{"compound": "BiLaO4", "space_group": "P21, No. 4", "method": "HSE06", "calculated VBM–CBM gap [eV]": 2.2}
{"compound": "Zr3O", "space_group": "R-3c, No. 167", "method": "r2SCAN", "calculated VBM–CBM gap [eV]": 0.0}
{"compound": "IrLaO4", "space_group": "P21/c, No. 14", "method": "r2SCAN", "remark": "the magnetic order is undecided", "maximum atomic magnetic moment μ_max [μ_B]": 0.80, "saturation magnetization [T]": 0.00, "spin polarization ratio at the Fermi energy (absolute value) [%]": 0.00}
{"compound": "monoclinic Cu2GeS3", "space_group": "Cc", "lab value": "band gap 1.65 eV (powder, 295 K, quantum-efficiency edge), band gap 1.59 eV (exciton photoluminescence)", "method": "HSE06", "calculated minimum vertical gap between the valence and conduction bands [eV]": 1.20, "calculated band gap including spin-orbit coupling [eV]": 1.19}
{"compound": "Hf2GeTe2", "space_group": "R-3m, No. 166", "method": "r²SCAN+D4", "G [GPa]": 26, "Young's modulus (Y) [GPa]": 64}
{"compound": "Sn2TiO6", "space_group": "P42/mnm, No. 136", "method": "r2SCAN", "hole self-trapping energy [eV]": 0.31, "STH level depth [eV]": 1.42}
{"compound": "GeNb5WSeS6", "space_group": "Pm, No. 6", "method": "r2SCAN", "crystallographic density Dx [g cm⁻³]": 5.86, "energy above the lowest-energy combination of other phases [meV atom⁻¹]": 120, "cohesive energy [eV/atom]": 5.58, "total density of states (TDOS) at EF [per eV per atom]": 0.30}
{"compound": "Bi3Sn8Cu9", "space_group": "R-3m, No. 166", "method": "r²SCAN+rVV10", "ΔHf [eV/atom]": 0.0}
{"compound": "ReBa2TlO6", "space_group": "R-3, No. 148", "method": "r2SCAN", "net magnetic moment μ [μ_B/atom]": 0.0}
{"compound": "yttrium molybdate", "space_group": "R-3c, No. 167", "method": "r2SCAN", "G [GPa]": 15, "Young's modulus (Y) [GPa]": 40}
{"compound": "TiKON", "space_group": "I212121, No. 24", "method": "r2SCAN", "atomic volume [Å³ per atom]": 17}
{"compound": "Cu2Li2SiTe3Se", "space_group": "Pmn21, No. 31", "method": "r2SCAN", "bulk modulus K [GPa]": 44}